Computed values

## LiAgCu4Ga2S8 [Amm2]
PET-OMat-S (machine-learned potential) results
V/N: 19.3 Å^3/atom

## ordered Cd₀.₈Zn₀.₂Te [I4̄]
PET-OMAD-S (machine-learned potential) results
V/N: 32.9 Å^3/atom

## C14 Laves phase TiCr₂
r²SCAN results
V/N: 13.2 Å^3/atom
experimental value: volume 14.05 Å³/atom (diffraction)

## ScHI₂ [R3m]
r²SCAN+D3(BJ) results
V/N: 23.7 Å^3/atom

## SmPdZn [P6̄2m]
r²SCAN results
V/N: 20.9 Å^3/atom

## Mg2TiCuZn2CdSi2 [Amm2]
GGA-PBEsol results
V/N: 16.0 Å^3/atom

## Zr₄CoGa [P4/mcc]
GGA-PBEsol results
V/N: 18.8 Å^3/atom

## Au₅Zn₂ [C2/c]
r²SCAN results
V/N: 16.6 Å^3/atom

## alpha-Cu3V2O8 [P-1]
PET-OMat-S (machine-learned potential) results
V/N: 13.1 Å^3/atom
experimental value: volume 11.98 Å³/atom (diffraction)

## Sr₆Cu₅AgZn₆ [P6̄]
r²SCAN results
V/N: 22.7 Å^3/atom

## LaAuZn₂In [I4̄m2]
GGA-PBEsol results
V/N: 20.8 Å^3/atom

## TiPt4 [Imma]
r²SCAN results
V/N: 15.4 Å^3/atom